Calculated properties

Formula	Symmetry	System	observed	Method	Remark	Result
Pt$_{2}$Cu$_{2}$Al	I4/mmm	with the lattice vectors of Co$_{2}$Cu$_{2}$Al	-	hybrid DFT (HSE06)	-	DOS near E$_{F}$ (about ±0.2 eV) 0.284 states/eV per atom
NS (nitrogen monosulfide)	P2$_{1}$/c	at p = 1.5 GPa	-	PET-OMat-S+D3(BJ) (machine-learned potential)	doubtful: a label or description may not fit the structure that was computed	minimum optical phonon frequency ω$_{min}$ at the Γ point (imaginary modes negative) 115.5 1/cm
MnP-type NiSi	Pnma	+2% uniaxial strain along [100]	unstrained NiSi (Pnma): volume 12.09 Å³/atom (diffraction)	GFN1-xTB (tight binding)	doubtful: it relaxed to a cell whose proportions differ from the given one's by over 8%	cell volume per atom 14.0 Å³ per atom
BaLa2Mn	R3m	-	-	optB88-vdW+SOC	-	DOS near E$_{F}$ (about ±0.2 eV) 1.418 states/eV per atom; maximum site-projected spin moment 1.772 Bohr magnetons; maximum magnitude of the site-projected orbital moment 0.004 Bohr magnetons
K$_{3}$ZnF$_{6}$	P$\bar{1}$	+3% equibiaxial strain in (001)	-	PET-MAD-S 1.6 (machine-learned potential)	without LO-TO splitting	highest phonon wavenumber at q = 0 (without LO–TO splitting) 476 1/cm
rhombohedral KZn2BO3Cl2	R32, rhombohedral	-	-	DFT (LDA)	without LO-TO splitting	highest phonon wavenumber at q = 0 (without LO–TO splitting) 1280 1/cm
KNa2Sb	Fm-3m	-	-	PBEsol+D3(BJ)	-	K$_{0}$ 23 GPa
In$_{4}$O$_{4}$I$_{3}$Br	Cm	-	-	DFT (LDA)	-	cell volume per atom 22.4 Å³ per atom